DFT results

formula; symmetry; system; experimental value; method; remark; result
HfNbN2; P3m1; neutral Nb vacancy, 36-atom cell, from the pure elements; -; SevenNet-0 (machine-learned potential); -; ΔEf 1.55 eV
GePd3Pt3Si2; P31m, trigonal; neutral silicon-site vacancy (V_Si), 27-atom cell; -; DFT (PBE); -; mean density of states in a window of roughly ±0.4 eV centred on EF 0.355 states/eV per atom
Al3AsP2(11-20) surface; P3m1, trigonal; 3.9 Å film; -; PBE+D3(BJ); -; E_vac − E_VBM 5.92 eV
stishovite (SiO2); P42/mnm; N substituting for O, 6.25% N; -; DFT (PBE); doubtful; highest spin moment of any atom 0.287 Bohr magnetons
As2GaIn3P2; Amm2, orthorhombic; -; -; MACE-MPA-0+D3(BJ) (machine-learned potential); -; "GH 25.76 GPa; E_Hill 68.40 GPa; E_mix (ref. In3GaP4 and In3GaAs4, both Amm2) -4.894 meV atom⁻¹; Voigt-Reuss-Hill Poisson ratio ν_VRH 0.328; Vickers hardness (empirical model) 3.890 GPa; polycrystalline P-wave velocity 4.468 km/s"
MgO (magnesium oxide); -; (001) slab, about 8 Å thick, with Zn for the outermost Mg; -; r2SCAN meta-GGA; -; "average nearest-neighbor distance ⟨dNN⟩ 2.098 Å; out-of-plane distance between the outermost atoms 6.396 Å; substituent–host nearest-neighbor distance in the film 2.098 Å"
S2Se2SnTa; Pm, monoclinic; substitutional phosphorus on the selenium site (P_Se) (next to 2 Sn and 1 Ta), 1 in 8; -; rev-vdW-DF2; -; mean density of states in a window of roughly ±0.4 eV centred on EF 0.312 states/eV per atom
ZnInAlO4; Imma; -; -; r2SCAN meta-GGA; -; cell volume per atom 11.1 Å^3/atom
SnSi5C6; P31m; (10-10) surface, 4.8 Å film; -; DFT (PBE); -; "average nearest-neighbor distance ⟨dNN⟩ 1.833 Å; geometric slab thickness excluding atomic radii 3.573 Å; shortest nearest-neighbor distance 1.766 Å"
1T-PtSSe; -; atomically thin sheet, 3 layers; -; DFT-LDA; doubtful; mean density of states in a window of roughly ±0.2 eV centred on EF 0.149 states/eV per atom
Cd2O8SSe; Pm, monoclinic; substitutional bismuth on the cadmium site (Bi_Cd) (site 2 of 2), 1 in 4; -; DFT (PBEsol); doubtful: it includes the strain energy of another functional's geometry; substitution energy 1.36 eV
ZnAs (zinc monoarsenide); Pbca, orthorhombic; (010) slab, 11.0 Å film; -; BLYP+D3; -; EA 3.75 eV
Hf2N5Nb2Ta; Imm2, orthorhombic; -; -; r2SCAN meta-GGA; -; mean density of states in a window of roughly ±0.4 eV centred on EF 0.351 states/eV per atom
Sb; -; (0001) film, about 7 Å thick; -; DFT-LDA; doubtful; mean density of states in a window of roughly ±0.2 eV centred on EF 0.103 states/eV per atom
corundum-type indium oxide(0001) surface; -; 4.8 Å film; In2O3 (Ia-3): electron affinity = 4.5 eV; DFT (PBEsol); -; EA 4.38 eV
AlCoMnSi(110) surface; F-43m, cubic; 5.9 Å film; -; DFT (PBE); doubtful; work function φ 4.77 eV
PtNi3Al4; Cmmm; (100) surface, 5.8 Å film; -; r2SCAN meta-GGA; -; work function φ 4.12 eV
rhombohedral molybdenum disulfide; -; atomically thin sheet, 4 layers; MoS2 (2H monolayer, P63/mmc): ionisation energy = 6.02 eV (monolayer, UPS); HSE06@PBE; doubtful; E_vac − E_VBM 5.23 eV
MgO6Zn5; Cm, monoclinic; substitutional lithium on the zinc site (Li_Zn) (site 1 of 5), 1 in 15; -; MACE-MPA-0 (machine-learned potential); -; substitution energy -0.51 eV
sphalerite-type cadmium telluride(110) surface; -; 6.9 Å film; bulk CdTe (F-43m): band gap = 1.44 eV; DFT (PBE); -; calculated direct band gap 1.610 eV
In2SSe; P-3m1, trigonal; atomically thin sheet, 1 layer; -; PBE+D3(BJ)-ATM; -; E_f -0.48 eV per atom
Cu3Ni2; -; (001) slab, about 12 Å thick ({110} on the underlying cubic axes), with Au for the outermost Cu; -; DFT (PBEsol); -; work function φ 5.25 eV
antiferroelectric orthorhombic lead hafnate; -; -; band gap = 3.4 eV (perovskite, optical measurement); HSE06 hybrid DFT; -; "calculated largest eigenvalue gap in the neighborhood of the Fermi level 3.778 eV; calculated gap between the highest occupied and lowest unoccupied levels 3.778 eV"
MgO2Zn; P3m1, trigonal; under -1.5% of biaxial strain in the (0001) plane; -; DFT (PBEsol); -; "cell parameter a 3.218 Å; c lattice constant 5.214 Å"
N3Sc2Y(10-10) surface; P-3m1, trigonal; 8.5 Å film; -; DFT (PBEsol); -; specific surface energy 3.14 J/m^2
hcp zinc(0001) surface; -; 10.2 Å film; -; DFT (PBE); doubtful; mean density of states in a window of roughly ±0.4 eV centred on EF 0.200 states/eV per atom
Mg3N8Si4Zn; P1, triclinic; -; -; PET-MAD-S 1.6 (machine-learned potential); -; "isotropic aggregate VS 5.616 km/s; Debye temperature from elastic wave velocities 845.7 K"
Pb6S5Se; P2/m, monoclinic; -; -; DFT (PBEsol); -; calculated direct band gap 0.337 eV
NaCl-type gadolinium nitride(001) surface; -; 4.9 Å film; -; DFT (PBEsol); -; "mean density of states in a window of roughly ±0.2 eV centred on EF 0.020 states/eV per atom; near-EF spin polarization 91.35 %; highest spin moment of any atom 6.797 Bohr magnetons"
As2Ir2La(100) surface; P4/nmm, tetragonal; 4.3 Å film; -; PW91; doubtful: it includes the strain energy of another functional's geometry; specific surface energy 0.92 J/m^2
AgBiO2(110) surface; Pmc21, orthorhombic; 3.5 Å film; -; DFT (PBE); -; EA 2.09 eV
monoclinic ZrO2; P21/c; (001) surface, 10.3 Å film; ZrO2 (monoclinic, P21/c): mean surface energy = 3.4 J/m² (surface enthalpy, anhydrous surface, averaged over facets, calorimetry on nanoparticles); DFT-LDA; -; specific surface energy 1.80 J/m^2